{"formula": "β-Li3PO4", "xc": "G0W0 from r²SCAN, before the exciton", "computed band gap by G0W0, before the exciton [eV]": 9.90}
{"formula": "MnCoSn", "sg": "No. 194", "xc": "r²SCAN", "shear modulus [GPa]": 44, "Young's modulus [GPa]": 118}
{"formula": "CsFeS2", "sg": "No. 71", "xc": "r²SCAN", "net magnetic moment [μB/atom]": 0.00}
{"formula": "α-SnSe", "xc": "vdW-DF-cx", "volume [Å³/atom]": 26.2, "experiment": "SnSe (Fm-3m): volume 27.27 Å³/atom (diffraction)"}
{"formula": "NaBiCl4", "sg": "No. 88", "xc": "HSE", "computed least direct gap [eV]": 4.56}
{"formula": "Y6OsInSn", "sg": "Immm", "case": "(100) surface", "xc": "RPBE", "adsorption energy of H by RPBE [eV]": -0.93}
{"formula": "Au6IBr3", "sg": "No. 63", "xc": "r²SCAN", "density [g/cm³]": 8.87, "energy above competing phases [meV/atom]": 42, "cohesive energy [eV/atom]": 2.65}
{"formula": "Sr7Mn2O11", "sg": "No. 139", "xc": "r²SCAN", "net magnetic moment [μB/atom]": 0.00}